Simulation summary

Rb2K3AgO2Te (Pmm2), +2% (100) biaxial strain / GGA-PBEsol / static permittivity: 8.4
CaPd2AsP3 (Imm2), -1.2% (001) biaxial strain / r²SCAN / longest distance from Pd to its first shell of neighbours: 2.698 Å / strain normal to the (001) plane: 0.708 %
MnTeF (P3m1) / LDA (VWN) (remark: not the ground state) / net moment: 1.43 μB per atom
KAuSe2 (P4/mbm) / SCAN / energy of formation: -0.74 eV per atom
rock-salt SnSb (Fm-3m) / optB86b-vdW / energy of formation: -0.04 eV per atom
Mg6AuAg (I4/mmm) / BLYP / energy of formation: -0.26 eV per atom
TiAl2Si2 (P-3m1) / vdW-DF-cx / density of states within about 0.2 eV of the Fermi level: 0.326 states/eV per atom
rock-salt ScS (Fm-3m), +3.6% uniaxial strain along [110] / DFT-LDA / density of states within about 0.2 eV of the Fermi level: 0.480 states/eV per atom / mean Fermi velocity: 7.601 10⁵ m/s / energy relative to the unstrained cell: 8.772 meV/atom / uniaxial stress, positive in tension: 4.630 GPa
YAu2Zn3 (P6/mmm) / r²SCAN / resistivity times mean free path, ρλ (along c): 12.47 10⁻¹⁶ Ω m²
beta-TiCu3, -1% axial strain in the [100] direction / r²SCAN / longest distance from Ti to its first shell of neighbours: 2.705 Å / mean transverse strain: 0.249 %
SrCu2O4 (I41/a) / GGA-PBEsol (remark: doubtful) / mean electron mass: 7.80 electron masses
V2WIn (P4/mmm) / GGA-PBEsol / density of states within about 0.2 eV of the Fermi level: 0.985 states/eV per atom / mean Fermi velocity: 2.307 10⁵ m/s / shear modulus (Hill average): 82.73 GPa / Young's modulus (Hill average): 214.0 GPa / elastic constant C11: 266.3 GPa / elastic constant C12: 133.6 GPa
MnCo2Sn (Fm-3m), [110]–[001] shear strain: +2.25% / PBEsol+SOC / net moment: 1.26 μB per atom [measured: unstrained MnCo2Sn (Fm-3m): saturation moment per atom = 1.27 μB (saturation magnetisation)]
Ti2SiC (P4/mmm), +1% [100] uniaxial strain, lateral dimensions fixed / r²SCAN / lowest optical phonon at the zone centre (negative if imaginary): -97.06 cm⁻¹
RbNa2H3 (Immm) / r²SCAN / hole mass (harmonic mean over directions): 1.748 m_e
ordered Sn0.5Ge0.5 (Cm) / r²SCAN+D3(BJ) / volume: 28.3 Å³ per atom